ilmenite cadmium metastannate (R-3), Nb_Sn defect, 1 out of 8
functional: TM
theoretical widest gap near the Fermi level: 1.461 eV
theoretical gap between filled and empty levels: 0.000 eV
experiment: undoped CdSnO3 (ilmenite, R-3): band gap 3.07 eV

triclinic LiMoS2 (lithium molybdenum sulfide) (P-1), V_S⁰ defect (site 2 of 4), calculated in a cell of 32 atoms
functional: HSE
theoretical widest gap near the Fermi level: 0.969 eV
theoretical gap between filled and empty levels: 0.969 eV

CdZn3Te4 (P-4m2), neutral Cd-on-Te antisite (next to 4 Zn), 32-atom cell
functional: SOGGA
theoretical widest gap near the Fermi level: 0.613 eV
theoretical gap between filled and empty levels: 0.000 eV

tetragonal magnesium orthosilicate (I-42d), V_O⁰ defect, calculated in a cell of 56 atoms
functional: HSE
theoretical widest gap near the Fermi level: 4.322 eV
theoretical gap between filled and empty levels: 4.322 eV
experiment: undoped Mg2SiO4 (forsterite, Pnma): band gap 8.7 eV (300 K, normal-incidence specular reflectance)

cubic Cs2LiBiCl6 (cesium lithium bismuth chloride) (Fm-3m), La_Bi defect, 1 out of 4
functional: r²SCAN0
theoretical widest gap near the Fermi level: 5.667 eV
theoretical gap between filled and empty levels: 5.667 eV

tetragonal Sr2CrTaO6 (strontium chromium tantalum oxide) (I4/m), Rb_Sr defect, 1 out of 8
functional: HSE
remark: not the ground state
theoretical widest gap near the Fermi level: 3.342 eV
theoretical gap between filled and empty levels: 0.000 eV
net spin moment of the cell: 11 μB
largest spin moment on one atom: 2.408 μB

trigonal Hf2ZrSiC4 (P3m1)
functional: HSE
theoretical widest gap near the Fermi level: 1.772 eV
theoretical gap between filled and empty levels: 1.772 eV

Ge2VF8 (C2/m)
functional: DD-RSH-CAM
remark: doubtful
theoretical widest gap near the Fermi level: 4.505 eV

2H-cuprous aluminate, Se_O defect, 1 out of 16
functional: B1WC
theoretical widest gap near the Fermi level: 2.593 eV
theoretical gap between filled and empty levels: 2.593 eV

monazite-type calcium sulfate (P21/c), O_i⁰ defect, calculated in a cell of 24 atoms
functional: vdW-DF3-opt1
theoretical widest gap near the Fermi level: 4.961 eV
theoretical gap between filled and empty levels: 4.961 eV

rhombohedral BiFeO3 (R3c), Mn substituting for Bi, 1 in 6
functional: DSH
theoretical widest gap near the Fermi level: 2.691 eV
theoretical gap between filled and empty levels: 0.000 eV
net spin moment of the cell: 4 μB
largest spin moment on one atom: 4.355 μB

chalcopyrite copper aluminum disulfide, Te_Al defect, 1 out of 8
functional: HSE
remark: doubtful: a missing or small moment may come from starting with too little spin, or none
theoretical widest gap near the Fermi level: 0.851 eV
theoretical gap between filled and empty levels: 0.000 eV
net spin moment of the cell: 0.000 μB
largest spin moment on one atom: 0.000 μB
experiment: undoped CuAlS2 (chalcopyrite, I-42d): band gap 3.5 eV (direct)

rhombohedral CdZnIn4O8 (cadmium zinc indium oxide) (R3m), V_In⁰ defect (4-fold site), calculated in a cell of 28 atoms
functional: GGA-PBEsol
theoretical widest gap near the Fermi level: 0.817 eV
theoretical gap between filled and empty levels: 0.000 eV

Sr4Hf3ZrO12 (P-1), As substituting for O (site 6 of 6), 1 in 24
functional: r²SCAN50
remark: doubtful
theoretical widest gap near the Fermi level: 4.279 eV

hexagonal ordered W0.5Mo0.5S2 (P-6m2), H_i⁰ defect, calculated in a cell of 24 atoms
functional: GFN1-xTB (tight binding)
remark: doubtful: it relaxed to a cell whose proportions differ from the given one's by over 8%
theoretical widest gap near the Fermi level: 0.463 eV
theoretical gap between filled and empty levels: 0.000 eV
experiment: undoped W0.5Mo0.5S2 (alloy, P63/mmc): band gap 1.4 eV (photoluminescence at ambient conditions)

tetragonal Rb3Mn2Br7 (rubidium manganese bromide) (I4/mmm), V_Rb⁰ defect (12-fold site), calculated in a cell of 24 atoms
functional: DD-r²SCANH
remark: not the ground state
theoretical widest gap near the Fermi level: 3.501 eV
theoretical gap between filled and empty levels: 0.000 eV
net spin moment of the cell: 19 μB
largest spin moment on one atom: 4.556 μB